Computed values

| crystal | symmetry | case | method | remark | result | observed |
|---|---|---|---|---|---|---|
| Ta$_{2}$Nb$_{2}$CN$_{3}$ | Amm2 | - | MACE-MPA-0 (machine-learned potential) | - | lowest optical phonon at the zone centre (negative if imaginary) 112.7 cm⁻¹ | - |
| black P | Cmce | -1.5% uniaxial strain along [100] | r2SCAN+D3(BJ) | without LO-TO splitting | highest zone-center phonon frequency 491 cm-1 | unstrained P (orthorhombic A17 black phosphorus, Cmce): highest zone-centre phonon = 467 cm⁻¹ (Raman) |
| BaAu$_{2}$HfSe$_{3}$S | P1 | - | MACE-MPA-0 (machine-learned potential) | doubtful: it relaxed to a cell whose proportions differ from the given one's by over 8%; without LO-TO splitting | highest zone-center phonon frequency 319 cm-1 | - |
| TiVCSi | Pmm2 | - | PET-MAD-S 1.6 (machine-learned potential) | - | formation energy -0.34 eV/atom | - |
| V2AuCu | P4mm | - | PET-MAD-S 1.6 (machine-learned potential) | without LO-TO splitting | highest zone-center phonon frequency 311 cm-1 | - |
| Co$_{4}$As$_{2}$P$_{2}$SeS$_{3}$ | P1 | - | PBE0-1/3 | - | bulk modulus 144 GPa | - |
| PtPd$_{2}$Li | P4/mmm | - | PBEsol | - | elastic Debye temperature 318.7 K | - |
| Ba$_{2}$CuO$_{2}$F$_{2}$ | I4/mmm | [110]–[001] shear strain: +5.4% | PBEsol | without LO-TO splitting | highest zone-center phonon frequency 540 cm-1 | - |
| BaSnZnSb$_{2}$ | Cmc2$_{1}$ | - | HSE03 | - | volume 31.7 Å³/atom | - |
| Ag$_{2}$Pb$_{2}$S$_{3}$ | C2/m | - | evGW@r2SCAN | - | calculated smallest direct gap 1.598 eV | - |
| AuZn$_{3}$ | P6$_{3}$/mmc | - | r²SCAN | - | density 11.03 g/cm³; mean distance to the nearest neighbour 2.723 Å; lattice constant a 5.572 Å; lattice constant c 4.403 Å; mean distance from the Au site to its 12 nearest neighbours 2.760 Å | - |
| LuScAu2O6 | P2/m | +4.5% biaxial strain in the (100) plane | HISS | - | calculated band gap 2.12 eV | - |